Sr2Ti6O13 [C2/m] / r²SCAN+U / elastic shear modulus: 62.1 GPa / Young's modulus (Y): 161 GPa / negative ratio of transverse to axial strain: 0.30 / crystal density: 4.28 g/cm^3 / incompressibility K: 126 GPa / AU: 0.74
Sr2PdGa10 [#139] / DFT (r2SCAN) / E_f: -0.48 eV per atom
Cr2Te2Se [#166] / r²SCAN+rVV10 shifted to the HSE06 gap / RI (long-wavelength limit): 3.60 / high-frequency dielectric constant: 13.0 / RI at 589 nm: 4.48 / optical birefringence (λ → ∞): 0.251 / birefringence at 589 nm: 0.959 / lowest photon energy with direct absorption coefficient α_dir ≥ 1 μm⁻¹: 1.54 eV
diruthenium phosphide [#62] / DFT (r2SCAN) / number of electrons in occupied 4d states per Ru atom: 7.2 / Ru 4d-band center vs. EF (occupied states): -3.10 eV / number of electrons in occupied 3p states per P atom: 3.3 / P 3p-band center vs. EF (occupied states): -5.91 eV
PtZn8 [#139] / DFT (r2SCAN) / number of electrons in occupied 5d states per Pt atom: 9.4 / Pt 5d-band center vs. EF (occupied states): -3.85 eV / number of electrons in occupied 3d states per Zn atom: 10 / Zn 3d-band center vs. EF (occupied states): -8.04 eV
Ni2PtGe4 [#166] / DFT (r2SCAN) / average QTAIM atomic volume of Ni: 12.2 Å3 / average QTAIM atomic volume of Pt: 20.4 Å3 / average QTAIM atomic volume of Ge: 15.5 Å3
Nb3As2 [P4/m] / DFT (r2SCAN) / real permittivity ε′ at 633 nm: -0.06 / optical dielectric constant (imaginary part, 633 nm): 21
Ba8In3 [Pm-3m] / DFT (r2SCAN) / modulus of the indium nuclear quadrupole coupling e²Qq/h: 65.6 MHz / highest nuclear quadrupole resonance frequency of indium: 10.9 MHz
Sc2Pd5Ga [#55] / DFT (r2SCAN) / C11: 205 GPa / C12: 114 GPa / C13: 126 GPa / C22: 206 GPa / C23: 142 GPa / C33: 180 GPa
Ra4RhI4 [C2/m] / r²SCAN+rVV10 / E_f: -1.37 eV per atom
Pd6AuIn2 [#12] / DFT (r2SCAN) / plasma frequency: 5.71 eV / rms Fermi velocity ⟨v_F²⟩^(1/2): 6.98 ×10⁵ m/s / interconnect figure of merit ρλ: 11.3 ×10⁻¹⁶ Ω m² / minimum plasma energy ħω_p: 5.37 eV / largest principal value of ωp: 5.93 eV / resistivity–mean free path product along the best axis: 11.0 ×10⁻¹⁶ Ω m²
ScRu2Sn2 [#59] / DFT (r2SCAN) / scandium electric field gradient (Vzz): 2.38 ×10²¹ V/m² / ηQ(Sc): 0.40 / modulus of the scandium nuclear quadrupole coupling e²Qq/h: 12.7 MHz / highest nuclear quadrupole resonance frequency of scandium: 2.67 MHz
phosphoryl nitride [#145] / DFT (r2SCAN) / electron effective mass: 1.70 m_e
CaPdAl3 [#107] / DFT (r2SCAN) / width of the photon-energy range with hyperbolic dispersion: 0.00 eV / avg. Im ε_inter for λ from 800 to 2500 nm: 31
SrCu2Se2 [#139] / r²SCAN + SOC / spin-orbit-induced spin splitting in the valence band: 0.00 meV / valence-band spin-splitting constant: 0.00 eV Å / conduction-band spin splitting: 0.00 meV / spin-splitting parameter α of the conduction band: 0.00 eV Å
K3MoO3(PO4) [C2/m] / DFT (r2SCAN) / cell volume per atom: 15.4 Å3/atom; vs expt.: volume 15.26 Å³/atom (293 K, diffraction)